First-principles data

Within DFT-r2SCAN, Ca$_3$Al$_2$As$_4$ (C2/c, no. 15) is found to have a net spin moment of 0.0 Bohr magnetons per atom.

CrO(OH) (Pna2$_1$, no. 33) was studied in r2SCAN+U, where its E$_f$ equals -1.9 eV atom⁻¹. In the lab, Cr2O3(H2O) (phase not stated) shows a formation enthalpy of -360 kcal/mol (298 K).

Within r2SCAN+U+rVV10, Rb2FeCl4 (Fmmm) is found to have an E$_f$ of -1.8 eV atom⁻¹.

Within DFT-r2SCAN, VFeSi (Pnma) is found to have a calculated bandgap of 0.0 eV.

Within DFT-r2SCAN, ScZr$_3$ (P6$_3$/mmc, no. 194) is found to have a volume of 24 Å³ per atom.

TaNb$_2$Co$_2$Si$_3$ (Cmcm, no. 63) was studied in DFT-PBE, where its net spin moment equals 0.0 Bohr magnetons per atom.

Cs$_3$InAs$_2$ (Ibam, no. 72) was studied in r2SCAN+rVV10, where its E$_f$ equals -0.6 eV atom⁻¹.

Within r2SCAN+rVV10, RbAgSe (P4/nmm) is found to have an E$_f$ of -0.8 eV atom⁻¹.

LiZr2N3 (R3m) was studied in DFT-r2SCAN, where its volume equals 12 Å³ per atom.

SrMoF6 (I4/m) was studied in DFT-r2SCAN, where its mass per unit volume equals 2.97 g/cm^3 and its cohesive energy (E$_{coh}$) equals 4.87 eV atom⁻¹.

Ni$_6$As (R$\bar{3}$, no. 148) was studied in DFT-PBE, where its volume equals 11 Å³ per atom.

Within DFT (LDA), Ba$_2$Pt$_3$O$_8$ (C2/m, no. 12) (compare: mixture) is found to have a LDA equilibrium volume of 14.70 Å³ per atom and an E$_{form}$ calculated within the LDA of -1.590 eV atom⁻¹.

Within r2SCAN+U, tavorite-type Fe(SO$_4$)F (C2/c, no. 15) is found to have a mass per unit volume of 3.30 g/cm^3.

KBi$_2$O$_4$ (R32, no. 155) was studied in DFT-HSE06, where its calculated bandgap equals 2.1 eV.

Li$_3$BrCl$_2$ (P$\bar{3}$m1, no. 164) was studied in DFT-HSE06, where its calculated E$_g$^dir equals 6.38 eV, its mass per unit volume equals 2.64 g/cm^3 and its energy relative to competing phases equals 33 meV atom⁻¹.

Within DFT-r2SCAN, PrNiTeO$_6$ (C2, no. 5) is found to have an E$_f$ of -1.9 eV atom⁻¹.

Within DFT-r2SCAN, KPt$_2$Bi (P6$_3$/mmc, no. 194) is found to have a mass per unit volume of 9.30 g/cm^3, a cohesive energy (E$_{coh}$) of 3.78 eV atom⁻¹ and a Fermi-level density of states of 0.68 per eV per atom.

Ni$_5$PbGeBi (I4mm, no. 107) was studied in r2SCAN+rVV10, where its E$_f$ equals -0.1 eV atom⁻¹.

Within DFT-r2SCAN, TlMnCl4 (P-1) is found to have a net spin moment of 0.7 Bohr magnetons per atom.

Ni2In-type CaH$_2$ (P6$_3$/mmc, no. 194) was studied in DFT-r2SCAN, where its calculated E$_g$^dir equals 2.82 eV.

Within DFT-r2SCAN, Rb$_2$InGaH$_4$ (C2/m, no. 12) is found to have a mass per unit volume of 3.40 g/cm^3, an energy relative to competing phases of 7 meV atom⁻¹ and a cohesive energy (E$_{coh}$) of 2.28 eV atom⁻¹.

szomolnokite (FeSO$_4$·H$_2$O) was studied in DFT-PBEsol, where its E$_f$ equals -1.2 eV atom⁻¹. When FeSO4·H2O (C2/c) is measured, the formation enthalpy is -1243 kJ/mol for FeH2SO5 (298.15 K, compiled experimental value).

Within r2SCANh, BaPb$_2$WO$_6$ (R3, no. 146) is found to have a net spin moment of 0.0 Bohr magnetons per atom.

TcN (P4$_2$/mmc, no. 131) was studied in DFT-PBE, where its E$_f$ equals 0.4 eV atom⁻¹.

Within DFT-PBE, BaBiO2Br (Cmcm) is found to have a mass per unit volume of 6.29 g/cm^3, an energy relative to competing phases of -82 meV atom⁻¹ and a cohesive energy (E$_{coh}$) of 4.35 eV atom⁻¹.

Cs2AsF5 (I4mm) was studied in DFT-r2SCAN, where its E$_f$ equals -2.7 eV atom⁻¹.

perovskite BaZrS$_3$ (start: r²SCAN) was studied in G₀W₀@r2SCAN, where its minimum direct band gap E$_g$ (G0W0 on r2SCAN) equals 2.13 eV and its energy difference between the lowest direct and fundamental quasiparticle gaps (G₀W₀, r²SCAN starting point) equals 0.00 eV. Experiment gives it a band gap of 1.81 eV (distorted perovskite, ceramic, 300 K, photoluminescence).

Within r2SCAN+U, Ba$_2$NiIrO$_6$ (P6$_3$mc, no. 186) is found to have a volume of 14 Å³ per atom.

Within DFT-PBE, ZrNi$_3$ (Pmmn, no. 59) is found to have a volume of 13 Å³ per atom. When ZrNi3 (P63/mmc) is measured, the volume is 13.13 Å³/atom (diffraction).

HoIBr$_2$ (C2/m, no. 12) was studied in r2SCAN+rVV10 (remark: 4f levels left out), where its calculated bandgap equals 3.6 eV.

PbGeTe2 (Cm) was studied in DFT-HSE06, where its calculated E$_g$^dir equals 1.15 eV.

Within DFT-r2SCAN, La$_3$Re$_2$N$_6$ (I4/mmm, no. 139) is found to have a volume of 14 Å³ per atom.